Computed values

compound  symmetry  method  volume per atom [Å^3/atom]  observed
Hf-Fe-In compound Hf₃Fe₂In₃  P6̄2m  DFT-r2SCAN  19.0  -
Sc2PtGa3  Fmmm  DFT-r2SCAN  17.4  -
Fe4Ni3  P-1  DFT-r2SCAN  11.3  -
lanthanum rhodium selenide (LaRhSe)  P3m1  DFT-r2SCAN  21.6  -
La5In2Sn2  Cmce  DFT-r2SCAN  33.9  -
Rb₂Pb(CO₃)₂  R3̄m  DFT-r2SCAN  16.1  -
Ba₃CoSb₂O₉  P3̄m1  r2SCAN+U  13.7  Ba3CoSb2O9 (P63/mmc): volume 14.29 Å³/atom (diffraction)
Nb-Ni-Cu compound Nb₂Ni₃Cu  P6₃/mmc  DFT-r2SCAN  13.0  -
yttrium gold bismuth selenide (Y₄AuBiSe₂)  P2/m  r2SCAN+rVV10  26.1  -
strontium lanthanum yttrium selenide (SrLa₂YSe₄)  P2/m  r2SCAN+rVV10  27.3  -
Ba₂LaAg₂TaO₈  P4/mmm  DFT-r2SCAN  14.8  -
LaPS₄  P2₁/m  r2SCAN+rVV10  24.7  -
cesium thallium osmium chloride (CsTl₂OsCl₈)  P2/m  r2SCAN+rVV10  29.8  -
Cs-K-Ag-Bi compound Cs₃K₂AgBi₂  R3̄m  r2SCAN+rVV10  42.2  -
yttrium ruthenium fluoride (YRuF₆)  R3̄  DFT-r2SCAN  15.3  -
Ta₂SeS₃  P6̄m2  r2SCAN+rVV10  20.3  -